First-principles data

r2SCAN+rVV10+SOC predicts that ordered Mg₀.₂₅Hg₀.₅Zn₀.₂₅Te (space group P4̄m2) has a ΔHf of -0.46 eV per atom.
DFT-PBEsol gives Au8Zn2Tl (space group C2/m) a calculated band gap of 0.00 eV.
r2SCAN+D3(BJ) gives VHf₂S₂Se₄ (space group P3̄m1) a ΔHf of -1.39 eV per atom.
rVV10 predicts that C20H28Br2O4 (space group P21/c) has a K0 of 13 GPa.
HISS gives Ru2FeAl (space group Fm-3m) (+0.8% biaxial strain in the (110) plane) (remark: not the ground state) a density of states N(E) averaged over approximately EF ± 0.2 eV of 0.502 states/eV per atom, a spin polarization near the Fermi level of -1.49 % and a largest single-site spin moment (m_max) of 3.492 μB.
DFT-PBEsol predicts that CuGeSiP₃ (space group Cm) has an average volume per atom of 18.4 Å³ per atom.
DFT-PBEsol gives Na2CoNiO4 (space group C2/m) (+5.4% shear strain between [100] and [010]) a density of states N(E) averaged over approximately EF ± 0.2 eV of 0.331 states/eV per atom, a spin polarization near the Fermi level of 98.69 %, a largest single-site spin moment (m_max) of 0.800 μB, a strain energy Es of 5.919 meV atom⁻¹ and a shear stress component of 3.759 GPa.
r2SCAN+D3(BJ) gives VTi₃S₃Se₅ (space group P3m1) (-1.5% uniaxial strain along [1-100]) a density of states N(E) averaged over approximately EF ± 0.4 eV of 0.325 states/eV per atom, a spin polarization near the Fermi level of 9.15 % and a largest single-site spin moment (m_max) of 1.148 μB.
r2SCAN+D3(BJ) gives CuLaGeI (space group R3̄m) a density of states N(E) averaged over approximately EF ± 0.2 eV of 0.453 states/eV per atom.
DFT-PBEsol gives MoTi₂Cd (space group P4/mmm) a K0 of 131 GPa.
WC gives B-Ta₂O₅ a harmonic mean of the directional hole effective masses of 3.785 m_0.
PET-OMat-S (machine-learned potential) gives NiPt₄Fe₅ (space group P4/mmm) a Voigt–Reuss–Hill shear modulus of 84.61 GPa, a Young's modulus (Voigt–Reuss–Hill average) of 215.2 GPa, an elastic stiffness constant C11 of 292.6 GPa, an elastic stiffness constant C12 of 31.46 GPa, an elastic stiffness constant C13 of 128.0 GPa and an elastic stiffness constant C33 of 267.9 GPa.
DFT-r2SCAN gives Al₄PtCoRh₂ (space group R3̄m) (+1% biaxial strain in the (0001) plane) (remark: doubtful) a strain energy Es of 3.242 meV atom⁻¹ and a mean biaxial stress (tension positive) of 3.891 GPa.
PET-OMat-S (machine-learned potential) gives AuSi₄Sb₂ (space group C2/m) an average volume per atom of 22.1 Å³ per atom.
DFT-HSE06 gives Mg₂Pb₃Se₅ (space group R3̄m) a calculated lowest direct bandgap of 1.102 eV.
SevenNet-0 (machine-learned potential) gives Mg3CdZn3O7 (space group R3m) a ΔHf of -1.89 eV per atom.
DFT-PBEsol gives NiPd₂Sc (space group P4/mmm) (spins alternating (001) planes) an average volume per atom of 14.3 Å³ per atom.
DFT-r2SCAN predicts that Cs6O2ClBr (space group Cmmm) has a K0 of 18 GPa.
GLLB-SC gives chalcopyrite LiGaTe2 (space group I-42d) an average electron effective mass of 0.51 m_0.
DFT-r2SCAN gives ZnInSnN3 (space group Cc) a calculated lowest direct bandgap of 0.302 eV.
DFT-PBEsol predicts that CrCa₂SbO₆ (space group C2/m) (spins 120° spiral) has a largest single-site spin moment (m_max) of 2.689 μB and a ΔE relative to the FM-initialised state of 12.79 meV per Cr atom. As measured, CrCa2SbO6 (P21/c) has an ordered moment of 2.6 μB (for Cr, low-temperature neutron powder diffraction).
DFT-PBEsol gives AlN (space group R3m) a harmonic mean of the directional hole effective masses of 0.734 m_0.
DFT-PBEsol predicts that Eu2CN2Cl2 (space group C2/m) has an a-axis lattice constant of 9.548 Å, a unit-cell parameter b of 4.096 Å, a lattice constant c of 7.035 Å, a crystal density of 5.068 g/cm^3, a mean nearest-neighbor separation of 2.085 Å and a lattice angle β of the conventional cell of 98.77 deg. When it is measured, a = 9.62, b = 4.23, c = 7.222 Å (single crystal, single-crystal structure determination, on the paper's own axes).
DFT-r2SCAN predicts that GaMgF₅ (space group C2/c) has a harmonic mean of the directional hole effective masses of 3.474 m_0.
DFT-PBEsol predicts that AgIrLa (space group Imma) (on the lattice of LaIrCu) has a density of states N(E) averaged over approximately EF ± 0.2 eV of 0.442 states/eV per atom.
GW (G0W0@PBE) gives LiYBaSe₃ (space group P2₁/m) a calculated lowest direct bandgap of 2.597 eV.
rev-vdW-DF2 gives MoSnS₄ (space group Pmma) (+1.6% biaxial strain in the (010) plane) a maximum first-shell bond length around sulfur of 2.731 Å and a (010) out-of-plane strain of -0.751 %.
OFR2 gives GaMnVC (space group P6₃mc) a net magnetic moment μ of 0.49 μB per atom.
PET-MAD-S 1.6 (machine-learned potential) predicts that ordered BaMg₀.₅Hg₀.₅As₂ (space group I4̄m2) (remark: without LO-TO splitting) has a highest Γ-point phonon frequency of 263 1/cm.
LAK predicts that MoZrHf₂O₈ (space group P4̄2m) (remark: doubtful) has a harmonic mean of the directional hole effective masses of 1.565 m_0.
MACE-MPA-0 (machine-learned potential) predicts that ErTiSi (space group P4/nmm) (+2.4% biaxial strain in the (110) plane) has an average volume per atom of 20.6 Å³ per atom.
DFT-r2SCAN predicts that Al₅CoAg₄ (space group P4/mmm) has a net magnetic moment μ of 0.09 μB per atom.